Computed values

Q: What does r2SCAN+rVV10 give for tetragonal CdCl₂ (I4̄2d)?
A: The calculated min. direct gap is 3.56 eV.
Experiment gives CdCl2 (R-3m) a band gap of 6.4 eV (single crystal, near-normal-incidence reflectance).

Task: estimate the DFT-PBE result for 120 nm-grained copper with Σ5(310) coincidence site lattice boundaries and an addition of 0.067% zirconium.
Answer: ΔE_seg -1.80 eV

Q: What does r2SCAN+rVV10 give for cubic LiCe₂Os (Fm3̄m)?
A: The net magnetic moment μ is 0.27 μB/atom.

Task: estimate the VASP (HSE06 single points, Freysoldt) result for Sn-doped HfO₂ (isolated dopant, Δμ(O) = −4 eV) (remark: Fermi level 2 eV below the conduction edge).
Answer: energy cost of forming the defect 2.61 eV

Task: estimate the DFT (r2SCAN) result for a (001)-oriented surface of tetragonal LaRh₂Si₂ (I4/mmm).
Answer: specific surface energy 1.36 J/m²

Task: estimate the DFT (r2SCAN) result for monoclinic Cu₂GeI₄ (C2/m).
Answer: electronic contribution to the dielectric constant from r2SCAN 6.34

Q: What does our DFT code (PBEsol) give for TiN: the TiN(001) surface with 1 Hf, 1 N and 2 H added, structure 83aded?
A: The E − E_start is 0.29 eV.

Q: What does DFT (r2SCAN) give for hexagonal KIr₃Ga₂ (P6/mmm)?
A: The mean atomic volume is 17.6 Å³ per atom.

Q: What does our DFT code (PBEsol) give for In2O3: In2O3 with 2 Sn added and 3 In removed, in charge state −1, structure 6eca24?
A: The E − E_start is -0.27 eV.

Q: What does DFT (r2SCAN) give for orthorhombic Sc₂Ni₂B₈H (Amm2) (ISPIN = 1)?
A: The mean atomic volume is 8.2 Å³ per atom.

Task: estimate the PBEsol Born-Oppenheimer dynamics result for GaSb (Tl knock-on, strain +2.2%).
Answer: displacement threshold energy 5.52 eV

Task: estimate the VASP (PBEsol with hybrid band edges) result for GaAs with Mg impurities at 10^17.2 cm⁻³, grown at 800 °C under conditions corresponding to 0.9 on a scale from anion-poor (0) to anion-rich (1).
Answer: log10 of the hole concentration in cm⁻³ 17.10, log10 of the compensating charge density in e/cm³ 16.37 and solute supersaturation Δμ -0.700 eV

Q: What does HSE (33% exact exchange) defect energies in mass action give for GaSb, doped with 10^20.03 cm⁻³ Zn, grown at 400 °C with anion share 0.85 and 10^−3 bar of hydrogen, annealed at 400 °C?
A: The log10 of the hole concentration in cm⁻³ is 20.03 and the solute supersaturation Δμ is -0.124 eV.

Q: What does RPBE give for the (0001) surface of Rh5Cu3 (R-3m)?
A: The energy of carbon adsorption with the revised Perdew–Burke–Ernzerhof (RPBE) functional is 3.77 eV, the RPBE adsorption energy of CH₃ is 1.12 eV and the energy of adsorption of C minus that of CH₃ using the Hammer–Hansen–Nørskov revised PBE (RPBE) functional is 2.65 eV.

Task: estimate the DFT (r2SCAN) result for a (100)-oriented surface of orthorhombic YbRhGe (Pnma).
Answer: specific surface energy 1.48 J/m²

Q: What does hybrid DFT (HSE06) give for tetragonal CaSO₄ (I4₁/a)?
A: The calculated energy gap is 8.25 eV.

Task: estimate the HSE06+D3 result for rhombohedral MgIn₂Se₄ (R3̄m).
Answer: calculated min. direct gap 1.39 eV, D_calc 5.19 g cm⁻³ and energy relative to competing phases -7 meV atom⁻¹

Q: What does PET-MAD corrected by r2SCAN, by classical dynamics give for tetragonal PbCdF₄ (P4/mmm) (element: F, temperature: 800, vacancies: 0)?
A: The log Dtr (or upper bound) for F in the ideal lattice from DFT-corrected MLIP MD at T = 800 K is -5.01 cm²/s, the log₁₀ σ_F (ionic, 800 K, perfect crystal, value or upper limit) is 0.18 log₁₀ of S/cm and the Arrhenius activation energy of fluorine diffusivity in the pristine bulk crystal from MD simulations using a DFT-corrected machine-learning potential is 0.27 eV.

Q: What does DFT (r2SCAN) give for Ba2AlNbO6 (Fm-3m)?
A: The D_calc is 6.42 g cm⁻³, the energy relative to competing phases is 11 meV atom⁻¹ and the energy of cohesion is 6.33 eV atom⁻¹.

Q: What does hybrid DFT (HSE06) give for monoclinic ErLuCl₆ (C2/c) (remark: 4f levels left out)?
A: The calculated energy gap is 6.13 eV.

Q: What does r2SCAN+U give for monoclinic LaCoO₃ (P2₁/m)?
A: The D_calc is 6.38 g cm⁻³ and the energy relative to competing phases is 43 meV atom⁻¹.
When LaCoO3 (R-3c) is measured, the density is 7280 kg/m³, or 7.28 g/cm³ (298 K, theoretical density from lattice constants).

Task: estimate the DFT-PBE result for monoclinic LiBaPdGe (P2₁/m).
Answer: D_calc 5.40 g cm⁻³, energy of cohesion 3.28 eV atom⁻¹ and DOS at the Fermi level 0.42 per eV per atom

Task: estimate the hybrid DFT (HSE06) result for rhombohedral LiLaTe₂ (R3̄m).
Answer: calculated energy gap 1.60 eV

Task: estimate the r2SCAN+rVV10 result for monoclinic Na₂DyCl₅ (P2₁/c).
Answer: mean atomic volume 26.5 Å³ per atom

Task: estimate the DFT (r2SCAN) result for wolframite-type GaTaO₄.
Answer: mean atomic volume 10.6 Å³ per atom

Q: What does r2SCAN+rVV10 give for monoclinic CaAcI₅ (P2/m)?
A: The D_calc is 4.84 g cm⁻³, the energy relative to competing phases is 91 meV atom⁻¹ and the energy of cohesion is 3.66 eV atom⁻¹.

Q: What does DFT-PBE give for a (103)-oriented surface of tetragonal SrAu₂Ge₂ (I4/mmm)?
A: The work function is 3.94 eV.

Q: What does DFT (r2SCAN) give for rhombohedral VAl₂B₄ (R3̄m)?
A: The mean atomic volume is 9.4 Å³ per atom.

Q: What does DFT-PBE give for cubic AuBe₂ (Fd3̄m)?
A: The mean atomic volume is 11.1 Å³ per atom.

Q: What does r2SCAN+rVV10 give for the (101) surface of YbGa5 (I4/mmm)?
A: The specific surface energy is 0.88 J/m².

Task: estimate the learned potential, on a structure that it relaxed and DFT didn't result for a (112)-oriented surface of tetragonal TmCuSb₂ (P4/nmm).
Answer: MLIP adsorption energy of H (MLIP-relaxed structure, no DFT relaxation) -0.20 eV, MLIP adsorption energy of CH₃ at the MLIP-relaxed geometry, without DFT relaxation 0.69 eV and adsorption energy difference (H minus CH₃) from a machine-learning interatomic potential at its own optimized geometry without DFT reoptimization -0.89 eV

Task: estimate the hybrid DFT (HSE06) result for Rb2GeS3 (C2/m).
Answer: calculated energy gap 3.52 eV